beta-ZrSi [Cmcm], (110) surface, 3.5 Å film; PBEsol; work function 3.1 eV
hexagonal Na3Sb, (10-10) surface, 9.2 Å film; PBEsol; work function 3.1 eV
TaTiC2 [P4/mmm], (110) surface, 11.0 Å film; r²SCAN; work function 3.6 eV
Cu [Fm-3m], (111) surface, 4.2 Å film; PBEsol; work function 4.9 eV [lab value: work function 4.9 eV (fcc, (111) face, STM local work function spectroscopy)]
TaNbMo2Se8, 2D sheet; PBEsol; work function 5.5 eV
LiAg2 [P-3m1], (0001) surface, 6.9 Å film; optB88-vdW; work function 4.5 eV
AgCu2Al3 [P2/m], (110) surface, 7.1 Å film; r²SCAN; work function 4.5 eV
VTaC2 [R-3m], (10-10) surface, 4.4 Å film; LDA; work function 4.4 eV
FeSb2, (010) thin film, about 13 Å thick, with Sn for the outermost Sb; PBEsol; work function 4.1 eV
Ga3AlN4 [C2/m], (010) surface, 4.5 Å film; r2SCAN+D4; work function 4.7 eV [lab value: Al0.25Ga0.75N (alloy, P63mc): work function 3.2 eV (film, (0001) face, Si-doped n-type, Al/Ga-polarity, 20 nm strained on GaN, cleaned surface, UPS)]
TiHfCN [P4/mmm], (110) surface, 4.5 Å film; LDA; work function 3.0 eV
Hf2CN [Pmmn], (010) surface, 4.5 Å film; PBEsol; work function 2.5 eV
HfGe2 [Cmcm], (010) surface, 22.1 Å film; PBE; work function 4.2 eV
TiNbC2 [R-3m], (11-20) surface, 9.3 Å film; LDA; work function 4.2 eV
C40 MoSi2, (0001) surface, 4.4 Å film; HSE06; work function 4.1 eV [lab value: MoSi2 (I4/mmm): work function 4.73 eV]
ReGe2 [C2/m], (100) surface, 16.0 Å film; LDA; work function 4.9 eV
face-centered cubic Rh, (311) surface, 6.8 Å film; PBEsol; work function 4.9 eV [lab value: Rh (Fm-3m): work function 4.7 eV]
SiC [Pmma], (100) surface, 6.0 Å film; PBEsol; work function 4.4 eV [lab value: SiC (phase not stated): work function 3.5 eV (effective Richardson value, thermionic emission)]
YCl [R-3m], 2D sheet, 2 layers; r2SCAN+D3(BJ); work function 4.6 eV
face-centered cubic Pd, (111) surface, 18.2 Å film; revPBE; work function 4.9 eV [lab value: work function 5.67 eV ((111) face, from a review of measurements)]
TaTe2, 2D sheet; PBEsol; work function 4.5 eV
PdNi [R-3m], (10-10) surface, 4.6 Å film; LDA; work function 5.3 eV
VP, (10-10) film, about 8 Å thick, with Se for the outermost P; PBEsol; work function 4.3 eV
ordered AlP0.5Sb0.5 [R3m], (11-20) surface, 6.2 Å film; PBE; work function 5.0 eV
L12 LaSn3 [Pm-3m], (111) surface, 13.7 Å film; PBEsol; work function 3.7 eV
rock-salt HfN, (110) surface, 9.5 Å film; PBEsol; work function 3.6 eV [lab value: HfN (Fm-3m): work function 3.7 eV]
In2AlAs2Sb [Imm2], (010) surface, 6.5 Å film; PBEsol (remark: doubtful); work function 4.7 eV
In3AsSb2 [P-3m1], (10-10) surface, 7.1 Å film; PBEsol; work function 4.2 eV
TiOBr [Pmmn], sheet, 1 layer; r2SCAN+rVV10; work function 4.8 eV
Hf2Zr2CN3 [R3m], (11-20) surface, 8.1 Å film; PBE; work function 3.1 eV
Co2Cu [P-3m1], (10-10) surface, 10.7 Å film; PBEsol; work function 4.6 eV
NbP [I41md], (110) surface, 7.1 Å film; rev-vdW-DF2; work function 4.2 eV